Calculations on TiSe2(0001)/Na2Te(111) with r²SCAN+rVV10 with HSE06 band edges (remark: this method failed a lab check: a barrier's change between two metals on one substrate) yield an n-type Schottky barrier of 2.56 eV and a p-type Schottky barrier of 0.162 eV.
Calculations on the NaBr(110)/Sr2PdO3(001) heterojunction, fit 2 with r²SCAN+rVV10 with HSE06 band edges yield a valence-band edge of NaBr above that of Sr2PdO3 of -2.09 eV and a conduction-band edge of NaBr above that of Sr2PdO3 of 1.21 eV.
Calculations on O4 Y2 [P3_121] with r2SCAN yield a cell volume per atom of 12.8 Å³/atom. Measurements on O4 Y2 (P21/c) find a volume of 17.16 Å³/atom (diffraction).
With r²SCAN+rVV10, we obtain for Ta(100)/CaO(100) (remark: this method failed a lab check: work of separation) a work of separation per unit area of 2.51 J/m2.
Calculations on Re(0001) deposited on ZnWO4(010) (wolframite structure) with r²SCAN+rVV10 with HSE06 band edges yield an n-type Schottky barrier of 0.572 eV.
Calculations on N3 Si1 Ti4 [P6_3/mmc] with r2SCAN yield a cell volume per atom of 10.9 Å³/atom.
With r²SCAN+rVV10, we obtain for Fm-3m LaS(100) on Fm-3m ZrC(100) a work of separation per unit area of 1.33 J/m2, a minimum atom–atom distance between film and substrate of 2.66 Å and a contact potential across the interface of -2.14 eV.
With r²SCAN+rVV10, we obtain for AlN(11-20)/SrCu2O2(100) a work of separation per unit area of 2.62 J/m2, a minimum atom–atom distance between film and substrate of 1.87 Å and an interface dipole potential step ΔV of 2.14 eV.
Calculations on NaCl(110)/GeS(100) with r²SCAN+rVV10 yield a work of separation per unit area of 0.269 J/m2, a minimum atom–atom distance between film and substrate of 3.04 Å and an interface dipole potential step ΔV of 0.0936 eV.
Calculations on the MgAl2S4/HfNBr vdW heterojunction with HSE06 with r²SCAN's spin-orbit shift yield a calculated bandgap of HfNBr of 2.97 eV and a calculated bandgap of MgAl2S4 of 3.02 eV.
Calculations on NaF(100)/LaVO4(010) with r²SCAN+rVV10 yield a work of separation per unit area of 0.485 J/m2, a minimum atom–atom distance between film and substrate of 2.25 Å and an interface dipole potential step ΔV of -1.17 eV.
With r²SCAN+rVV10 with HSE06 band edges, we obtain for the GaSb(110)/SrGd2O4(001) heterojunction (remark: 4f levels left out) a valence-band edge of GaSb above that of SrGd2O4 of 2.95 eV and a conduction-band edge of GaSb above that of SrGd2O4 of -1.53 eV.
With r²SCAN+rVV10 with HSE06 band edges, we obtain for the ZnF2(100)/In2Ge2O7(111) heterojunction a valence-band edge of ZnF2 above that of In2Ge2O7 of -1.68 eV and a conduction-band edge of ZnF2 above that of In2Ge2O7 of 0.600 eV.
Calculations on SiGe (Ge content 90.625%)/GaAsSb (Sb content 25%) (substrate: GaAs(110)) with HSE06 + SOC (remark: this method failed a lab check: barrier for electrons) yield a conduction-band edge of GaAs0.75Sb0.25 above that of Si0.09375Ge0.90625 of 0.0670 eV.
Calculations on the MgO(100)/Sm2O2Te(103) heterojunction with r²SCAN+rVV10 with HSE06 band edges (remark: 4f levels left out) yield a valence-band edge of MgO above that of Sm2O2Te of -2.63 eV and a conduction-band edge of MgO above that of Sm2O2Te of 2.04 eV.
Calculations on Fm-3m Pt(111) on Fm-3m Ir(111) with r²SCAN+rVV10 yield a work of separation per unit area of 4.73 J/m2, a minimum atom–atom distance between film and substrate of 2.74 Å and a contact potential across the interface of 0.135 eV.